Calculated properties

crystal; symmetry; case; theory; remark; result; observed
zincblende BP; F-43m, no. 216; -; PBE0; -; calculated smallest direct gap 5.043 eV; BP (F-43m): smallest direct gap = 4.25 eV (film, photo- and electroreflectance)
CuAu-type LiBi; -; -; DFT (PBEsol); without LO-TO splitting; highest zone-center phonon frequency 269 cm⁻¹; -
NbO; Pm-3m, no. 221; -; SCAN; -; density of states within about 0.2 eV of the Fermi level 0.335 states/eV per atom; -
cubic KTaO3; -; ε_[001] = -3%, uniaxial; DFT (PBEsol); -; "energy relative to the unstrained cell 17.57 meV/atom; uniaxial stress, positive in tension -15.15 GPa"; -
BN; F-43m, no. 216; +1.5% (001) biaxial strain; PET-OMat-S+D3(BJ) (machine-learned potential); -; "energy relative to the unstrained cell 6.745 meV/atom; mean in-plane stress, positive in tension 12.26 GPa"; -
GaBAs2; P-4m2, no. 115; -; PET-OMat-S (machine-learned potential); -; "mean lattice thermal conductivity at 300 K 44.09 W/(m K); lattice thermal conductivity across the c axis at 300 K 47.58 W/(m K); lattice thermal conductivity along the c axis at 300 K 37.12 W/(m K); mean lattice thermal conductivity at 300 K with a single isotope of each element 46.39 W/(m K)"; -
A15 Ta3Au; Pm-3n, no. 223; -; r2SCAN+SOC; -; density of states within about 0.2 eV of the Fermi level 1.276 states/eV per atom; -
tetragonal rutile SnO2; -; -; PET-OMat-S (machine-learned potential); -; "mean lattice thermal conductivity at 300 K 34.83 W/(m K); lattice thermal conductivity across the c axis at 300 K 28.80 W/(m K); lattice thermal conductivity along the c axis at 300 K 46.88 W/(m K); mean lattice thermal conductivity at 300 K with a single isotope of each element 36.66 W/(m K)"; thermal conductivity = 0.311 W/(cm K) (ceramic, 315 K, 98 wt% SnO2, bulk density 6.5 g/cm3), thermal conductivity = 55 W/(m K) (rutile, in the basal plane), thermal conductivity = 51.4 W/(m K) (tetragonal, single crystal, along c, 298 K, laser flash)
HfTaC2; P4/mmm, no. 123; superlattice, 1/1 stacking; DFT (PBEsol); -; formation energy -0.86 eV per atom; -
L10 PtZn; -; -; PET-MAD-S 1.6 (machine-learned potential); -; volume 14.2 Å³ per atom; volume = 14.40 Å³/atom (diffraction)
RbO3Br; R3m; -1% biaxial strain in the (0001) plane; r2SCAN meta-GGA; doubtful; mean distance to the nearest neighbour 1.946 Å; -
CsCl-type AuY; -; -; DFT (PBEsol); -; "density of states within about 0.2 eV of the Fermi level 0.603 states/eV per atom; mean Fermi velocity 6.094 10⁵ m/s; Drude plasma energy (mean over directions) 5.378 eV; resistivity times mean free path, ρλ (mean over directions) 11.79 10⁻¹⁶ Ω m²"; -
HfNbB2; R-3m, no. 166; -; SevenNet-0 (machine-learned potential); -; lowest optical phonon at the zone centre (negative if imaginary) 151.1 cm⁻¹; -
MoTiN2; P-6m2; -; DFT (PBEsol); -; formation energy -1.13 eV per atom; -
Al3PAs2; P3m1, no. 156; -; DFT (PBEsol); -; static dielectric constant 11.2; -
AlB2-type MgB2; P6/mmm; -1.5% uniaxial strain along [11-20], other dimensions held; DFT (PBE); -; "density of states within about 0.2 eV of the Fermi level 0.230 states/eV per atom; mean Fermi velocity 8.474 10⁵ m/s; Drude plasma energy (mean over directions) 7.072 eV; resistivity times mean free path, ρλ (mean over directions) 9.005 10⁻¹⁶ Ω m²; energy relative to the unstrained cell 2.914 meV/atom; uniaxial stress, positive in tension -6.532 GPa"; unstrained MgB2 (P6/mmm): plasma energy = 6.3 eV (in the basal plane, 295 K, ellipsometry and reflectivity)